DFT results

Within DFT-PBE, Fe₁₇Lu₂C₃ in R3̄m is found to have a magnetization M of 1.54 μB/atom.
Within DFT-PBEsol, MnCuSb in I4̄m2 (under uniaxial strain of -1% in the [001] direction) is found to have a magnetization M of 0.00 μB/atom.
VSSe in P6̄m2 (in the ferromagnetic phase) was studied in PBE+D3(BJ), where its magnetization M equals 0.26 μB/atom.
NiFe in P6̄m2 was studied in revTPSS, where its magnetization M equals 1.66 μB/atom. Experiment gives Fe0.5Ni0.5 (alloy, Fm-3m) a saturation moment per atom of 1.69 μB (experimental value quoted from Swartzendruber et al.).
Within rVV10, chromium thiophosphate in C2/m is found to have a magnetization M of 0.50 μB/atom.
FeBiLaScO₆ in R3 (+2.4% equibiaxial strain in (0001), other strain components zero) was studied in mBJ, where its magnetization M equals 0.50 μB/atom.
Pt₆ZrGd in P6₃/mmc was studied in PBE+U, where its magnetization M equals 0.88 μB/atom.
Mn₃LaSi₂ in P6/mmm (ferromagnetic (0001) planes stacked antiferromagnetically) was studied in WC, where its magnetization M equals 0.00 μB/atom.